DFT (PBEsol) run on cubic Sr₂SnTiO₆ (Fm-3m) finished: ΔE relative to P4/mmm = -11.88 meV atom⁻¹
DFT (PBEsol) run on tetragonal MgVPI (P4/mmm) finished: magnetic moment = 0.00 μ_B/atom
PBEsol+D3(BJ) run on trigonal Cd₂OTe (P3m1), at 4 GPa finished: DOS within ~0.2 eV of EF = 0.252 states/eV per atom
DFT (PBEsol) run on orthorhombic CuTa₃O₈ (Pmmn), on the lattice of NaTa3O8 finished: calculated E_gap = 0.50 eV
DFT (PBE) run on monoclinic Ga₂Al₂P₃As (Cm) finished: unit-cell edge length a = 14.60 Å, lattice parameter b = 3.925 Å, unit-cell parameter c = 6.796 Å, density = 3.482 g/cc, mean NN distance = 2.395 Å, conventional unit cell angle β = 117.8 °
SevenNet-l3i5 (machine-learned potential) run on hexagonal niobium(III) nitride (P6₃mc) finished: cell volume per atom = 13.4 Å3/atom; vs experimental value: NbN (Fm-3m): volume 10.57 Å³/atom (diffraction)
DFT (PBEsol) run on hexagonal yttrium trichloride (P6₃/m) finished: lowest q = 0 optical phonon frequency ν_opt (minus sign if imaginary) = 105.3 1/cm, average high-frequency dielectric constant = 4.015, directionally averaged long-wavelength refractive index = 2.004, ne − no = 0.090
PBEsol+D3 run on tetragonal Zn₃SeTe₂ (I-4m2) finished: C33 = 77.67 GPa, C44 = 34.38 GPa, νH = 0.314, polycrystalline longitudinal elastic wave velocity vl = 3.997 km s⁻¹, shear sound speed (polycrystalline) = 2.083 km s⁻¹, Debye temperature from elastic constants = 236.6 K
DFT-LDA run on stannic sulfide, isolated sheet finished: me* = 0.36 m_e
DFT (PBEsol) run on orthorhombic Ti₂GaAl (Cmmm), +1.5% uniaxial strain along [010] finished: DOS within ~0.2 eV of EF = 0.850 states/eV per atom, mean Fermi speed = 3.215 10⁵ m/s, ΔE vs. the undeformed cell = 1.304 meV atom⁻¹, uniaxial normal stress (compression negative) = 1.836 GPa
r²SCAN+D3(BJ) run on tetragonal BaTiO3 (P4mm), +2.4% biaxial strain in the (100) plane, other dimensions held finished: ΔE vs. the undeformed cell = 13.07 meV atom⁻¹, average in-plane stress (σxx + σyy)/2 (tensile > 0) = 6.328 GPa
DFT (PBE) run on cubic tungsten triselenide (Pm-3m) finished: DOS within ~0.2 eV of EF = 0.758 states/eV per atom, ΔE relative to P4/ncc = 295.5 meV atom⁻¹
DFT (PBE) run on CsCl-type NiZr finished: E_f = -0.37 eV per atom; vs experimental value: NiZr (Cmcm): formation enthalpy -101 kJ/mol (298 K, direct synthesis calorimetry)
r2SCAN meta-GGA run on trigonal Cd₂HgS₃ (P3m1), +1% biaxial strain in the (0001) plane finished: calculated E_gap = 0.53 eV
DFT (PBE) run on tetragonal CdMnTe₂ (I-42d) finished: cell volume per atom = 33.6 Å3/atom
rSCAN run on trigonal LaYIn₂O₆ (P3m1), at 9 GPa finished: me* = 0.36 m_e
r2SCAN meta-GGA run on CaH₂O₂, isolated sheet, -3% biaxial strain in its plane finished: ΔE vs. the undeformed cell = 9.856 meV atom⁻¹, average in-plane stress (tensile positive) = -2.173 N/m
PET-OMat-S (machine-learned potential) run on monoclinic Ni₃In₂Sb₂ (C2/m), +3% biaxial strain in the (001) plane finished: ΔE vs. the undeformed cell = 13.45 meV atom⁻¹, average in-plane stress (σxx + σyy)/2 (tensile > 0) = 3.748 GPa
PET-OMat-S (machine-learned potential) run on orthorhombic Mn₃Fe₂RuAs₃ (Amm2), -0.8% uniaxial strain along [100] finished: cell volume per atom = 13.6 Å3/atom
MACE-MPA-0+D3(BJ) (machine-learned potential) run on orthorhombic ScPb₂NbO₆ (Pmm2) finished: cell volume per atom = 14.1 Å3/atom
GFN1-xTB (tight binding) run on rhombohedral PbSi₇C₈ (R3m), +1% biaxial strain in the (0001) plane finished: calculated minimum direct energy gap = 2.463 eV
DFT (PBE) run on ZrGeSiS6 (P2) finished: E_f = -0.54 eV per atom
r2SCAN meta-GGA run on orthorhombic MoWO₅ (Amm2) (remark: doubtful: it includes the strain energy of another functional's geometry) finished: E_f = -2.16 eV per atom
vdW-DF-C09 run on triclinic nickel(II) niobate (P-1), on the lattice of NiV2O6 finished: maximum site-projected spin moment = 1.412 μB
DFT (PBEsol) run on monoclinic In₃Al₃PSb₅ (Pm) finished: calculated E_gap = 0.00 eV
GW (G₀W₀@PBEsol) run on cubic TiPtSi (F-43m) finished: calculated minimum direct energy gap = 2.278 eV
PET-OMat-S (machine-learned potential) run on PbCdSSe (R3m) finished: E_f = -0.52 eV per atom
DFT (PBE) run on cubic Nd₆Ni₁₆Al₇ (Fm-3m) finished: unit-cell edge length a = 12.23 Å
rigid-ion Morse (force field) run on tetragonal perovskite strontium zirconium oxide, +2.4% biaxial strain in the (001) plane finished: cell volume per atom = 14.7 Å3/atom; vs experimental value: unstrained SrZrO3 (Pnma): volume 13.79 Å³/atom (diffraction)
DFT (PBE) run on tetragonal Hf₂TiN₃ (I4/mmm) finished: DOS within ~0.2 eV of EF = 0.341 states/eV per atom
DFT-LDA run on rhombohedral PbCdTe₂ (R-3m) (remark: without LO-TO splitting) finished: top zone-centre optical mode = 119 1/cm
DFT (PBE) run on tetragonal Ta₃TiVC₅ (I4mm), +1.5% uniaxial strain along [001] finished: DOS within ~0.2 eV of EF = 0.418 states/eV per atom, ΔE vs. the undeformed cell = 4.337 meV atom⁻¹, uniaxial normal stress (compression negative) = 8.496 GPa